compound & space group & system & experimental value & theory & remark & result \\
\hline
hexagonal TiNiGe & P-6m2 & on the lattice of TiIrGe & - & MS-B86bl & doubtful & maximum site-projected spin moment 0.151 μB \\
tetragonal FeCo₃Ga₄ & P4/mmm & - & - & rVV10 & - & maximum site-projected spin moment 1.731 μB \\
VGaF6 & R-3 & on the lattice of NiGaF6 & - & WC & - & maximum site-projected spin moment 1.819 μB \\
VPt & Pm-3m & on the lattice of VRu & - & OFR2 & - & maximum site-projected spin moment 1.585 μB \\
MnPd2O6 & P-31m & - & - & LDA (VWN) & - & maximum site-projected spin moment 2.547 μB \\
orthorhombic LiFeCl₄ & Cmmm & - & - & HSE & doubtful: the result may have an error that comes from the set-up or the analysis & maximum site-projected spin moment 4.175 μB \\
trigonal NaFeO₆Cl & P312 & - & - & PBE0 & - & maximum site-projected spin moment 1.808 μB \\
tetragonal Cs₂KMoBrF₅ & I4mm & -1.5% biaxial strain in the (001) plane & - & r2SCAN+D3(BJ)-ATM & - & maximum site-projected spin moment 1.955 μB; strain-induced change in total energy 1.883 meV atom⁻¹; mean in-plane normal stress in the tension-positive convention -0.857 GPa \\
rhombohedral CsErTe₂ & R-3m & - & - & HISS & not the ground state & maximum site-projected spin moment 3.016 μB \\
Sr2MnO2Cl2 & I4/mmm & +1.6% uniaxial strain along [001], other dimensions held & - & r2SCAN+rVV10 & - & maximum site-projected spin moment 4.208 μB; strain-induced change in total energy 1.292 meV atom⁻¹; uniaxial stress σ (positive in tension) 1.348 GPa \\
cubic Mn₂CoAl & F-43m & +1.5% shear strain between [110] and [001] & - & HSE & doubtful: the run may have ended in a false, metastable or unconverged electronic or spin state & maximum site-projected spin moment 3.818 μB \\
NiWO4 & P2/c & -2% biaxial strain in the (001) plane & unstrained NiWO4 (P2/c): ordered moment 2.25 μB (single crystal, for Ni, single-crystal neutron diffraction) & PBEsol0 & not the ground state & maximum site-projected spin moment 1.720 μB \\
tetragonal Cs₂MoF₅ & P4/mmm & - & - & TPSS & not the ground state & maximum site-projected spin moment 2.566 μB \\
orthorhombic WCrO₄ & Immm & - & - & r²SCAN & - & maximum site-projected spin moment 2.501 μB \\
monoclinic Pb₂Mn₂S₃Te & Pm & - & - & PBEsol+U+SOC & not the ground state & maximum site-projected spin moment 4.565 μB; maximum absolute site-resolved orbital moment m_orb 0.005 μB \\
FeNbO4 & Cmmm & - & - & r²SCAN & not the ground state & maximum site-projected spin moment 4.067 μB \\
rhombohedral FeAuF₆ & R-3 & - & - & PBEsol+SOC & - & maximum site-projected spin moment 3.718 μB; maximum absolute site-resolved orbital moment m_orb 0.343 μB \\
Ni3SeO5 & R3 & - & - & PBEsol+U+SOC & - & maximum site-projected spin moment 1.777 μB; maximum absolute site-resolved orbital moment m_orb 0.204 μB \\
cubic CaMnCr₄Se₈ & F-43m & +1% uniaxial strain along [111] & - & HLE16 & - & maximum site-projected spin moment 4.524 μB \\
monoclinic V₂Se₂BrCl & Pm & - & - & mTASK & - & maximum site-projected spin moment 2.321 μB \\
rhombohedral NaIrF₆ & R-3 & +3% uniaxial strain along [1-100] & - & PBEsol+SOC & - & maximum site-projected spin moment 0.738 μB; maximum absolute site-resolved orbital moment m_orb 0.289 μB \\
BeMn4Se2Te3 & Cm & - & - & HSE & not the ground state & maximum site-projected spin moment 4.660 μB \\
rhombohedral V₃MoO₆ & R3 & - & - & HSE & doubtful & maximum site-projected spin moment 2.193 μB \\
Mg2VO3 & Immm & - & - & LAK & - & maximum site-projected spin moment 2.541 μB \\